First-principles data

Q: What does HSE06 give for orthorhombic Cd<sub>3</sub>MnTe<sub>4</sub> in Pmm2?
A: The B (HSE06) is 39.4 GPa, the G<sub>HSE06</sub> is 14 GPa and the Young's modulus calculated with HSE06 is 38 GPa.

Task: estimate the HSE06 result for Li3Al2 in R-3m.
Answer: B (HSE06) 40 GPa, G<sub>HSE06</sub> 36 GPa and Young's modulus calculated with HSE06 84 GPa

Q: What does HSE06 give for Magnéli phase V<sub>5</sub>O<sub>9</sub>?
A: The B (HSE06) is 193 GPa, the G<sub>HSE06</sub> is 95 GPa and the Young's modulus calculated with HSE06 is 246 GPa.

Q: What does HSE06+D3 give for zinc blende cadmium selenide?
A: The B (HSE06) is 57 GPa, the G<sub>HSE06</sub> is 15 GPa, the Young's modulus calculated with HSE06 is 42 GPa, the average sound velocity is 1.84 km/s and the minimum single-crystal shear modulus G<sub>min</sub> is 8.3 GPa.
Experiment gives CdSe (F-43m) a Young's modulus of 53 GPa (film, on GaSb (211)B substrate, nanoindentation). Experiment gives CdSe (P63mc) a bulk modulus of 53 GPa, a shear modulus of 15.3 GPa and a mean speed of sound of 1.831 km/s (polycrystal, 295 K, ultrasonic pulse-echo).

Q: What does HSE06 give for monoclinic NiVO<sub>4</sub> in C2/m?
A: The B (HSE06) is 131 GPa, the G<sub>HSE06</sub> is 66 GPa and the Young's modulus calculated with HSE06 is 170 GPa.

Q: What does HSE06+D3 give for defect chalcopyrite CdGa2Te4 in I-4?
A: The B (HSE06) is 36 GPa, the G<sub>HSE06</sub> is 20 GPa, the Young's modulus calculated with HSE06 is 51 GPa, the average sound velocity is 2.048 km/s and the minimum single-crystal shear modulus G<sub>min</sub> is 10.7 GPa.

Task: estimate the HSE06 result for Zn5Se4S in R3m.
Answer: B (HSE06) 64 GPa, G<sub>HSE06</sub> 30 GPa and Young's modulus calculated with HSE06 78 GPa

Task: estimate the HSE06 result for zinc blende ZnSe.
Answer: B (HSE06) 62 GPa, G<sub>HSE06</sub> 29 GPa and Young's modulus calculated with HSE06 76 GPa
In the lab, ZnSe (F-43m) shows a bulk modulus of 64.7 GPa (zincblende, low-temperature limit), a shear modulus of 29 GPa (polycrystal, 298 K) and a Young's modulus of 75.4 GPa (polycrystal, ultrasonic pulse-echo overlap).